Simulation summary

Within DFT-PBE, the (0001) Ti3CsS6 surface (P-31m) is found to have a surface energy of 0.20 J/m2.
Within r²SCAN+rVV10, NaYPo2 (R-3m) is found to have a formation energy of -1.29 eV/atom.
Within r²SCAN+rVV10, against HSE06's band edges, interstitial H in K2PdH6 (Fm-3m) is found to have an interstitial hydrogen's donor level below the conduction-band bottom of 1.78 eV, a defect's acceptor level, above the valence-band top of 3.62 eV and a defect's deepest level, from the nearer band edge of 1.78 eV.
Within our DFT code (r²SCAN, Freysoldt), sulfur in Al41In7N48 is found to have a (+/−) depth of -0.504 eV and an optical ionisation energy of 0.439 eV.
Ag2Si2O5 (Pc) was studied in DFT (r2SCAN), where its volume equals 14.1 Å³/atom.
Within DFT (r2SCAN), the (010) NbZr11Cs2Te8 surface (Pmma) (another cut) is found to have a surface energy of 0.28 J/m2.
As-doped Si with a dopant concentration of 3×10¹⁴/cm³ and −0.4% strain was studied in VASP (r²SCAN), where its binding energy equals 39.3 meV, its rms radius equals 2.89 nm and its freeze-out temperature equals 55.8 K.
Within DFT-PBE, LaPt (Fm-3m) is found to have a density of 10.14 g/cm³, an energy above competing phases of 33 meV/atom, a cohesive energy of 6.02 eV/atom and a states at Fermi level of 0.55 per eV per atom.
The (001) surface of LaZrTa5W3 (P4/nmm) was studied in DFT (r2SCAN), where its work function equals 2.97 eV.
Within VASP (PBEsol), InP doped with zinc to a concentration of 1.5×10¹⁴ cm⁻³ at a strain of +0.6% (remark: the next with an even envelope) is found to have a splitting to the next level of 24.3 meV.
As measured, InI (Cmcm) has a volume of 37.20 Å³/atom (diffraction). Within DFT (r2SCAN), InI (Fm-3m) is found to have a volume of 42.4 Å³/atom.
Within DFT (r2SCAN), the (210) Pt2Si surface (Pnma) is found to have a surface energy of 1.30 J/m2.
the (10-11) Pt3Er4 surface (R-3m) was studied in DFT (r2SCAN), where its work function equals 3.14 eV.
Within r²SCAN+rVV10, RhRuNaP2 (I-4m2) is found to have a density of 6.25 g/cm³, a cohesive energy of 4.90 eV/atom and a states at Fermi level of 0.253 per eV per atom.
Ni2GaBi2 (P-3m1) was studied in DFT (r2SCAN), where its shear modulus equals 16 GPa and its Young's modulus equals 42 GPa.
Within r²SCAN+rVV10, Tl2Cu2ThSe4 (C2/m) is found to have a density of 7.89 g/cm³, an energy above competing phases of 4 meV/atom and a cohesive energy of 4.26 eV/atom.
NaKPo2 (P63/mmc) was studied in hybrid DFT (HSE06), where its theoretical least direct gap equals 0.45 eV.
Ba2MnFeO6 (Fm-3m) was studied in r²SCAN+U, where its volume equals 12.5 Å³/atom.
Cs2CuS2H (C2/m) was studied in hybrid DFT (HSE06), where its theoretical least direct gap equals 2.46 eV.
Within DFT (r2SCAN), La2O2Te (I4/mmm) is found to have a shear modulus of 36 GPa and a Young's modulus of 92 GPa.
Al12Ga36N48:O at a strain of +1% was studied in HSE (32% exact exchange), where its energy over the unstrained binaries equals 2 meV per cation.
Within DFT (r2SCAN), the (100) CdPd2Yb2 surface (P4/mbm) is found to have a work function of 3.62 eV.
In experiments on BeNi (Pm-3m), the density is 6.25 g/cm³ (B2). CsCl-type BeNi was studied in DFT (r2SCAN), where its density equals 6.48 g/cm³, its energy above competing phases equals -81 meV/atom, its cohesive energy equals 4.69 eV/atom and its states at Fermi level equals 0.53 per eV per atom.
TiN-gated HfO2/SiO2 (t_HfO2 = 2.1 nm, t_SiO2 = 0.5 nm, Al ×1 and Zr ×2 in cap plane, VO ×3 in O plane, vacancy ×4 in contact plane, C ×1 in 2nd plane) was studied in Tsu-Esaki tunnelling with the PBEsol/HSE06 barrier and PBEsol band mass, where its log10 of the gate leakage equals -5.94 A/cm².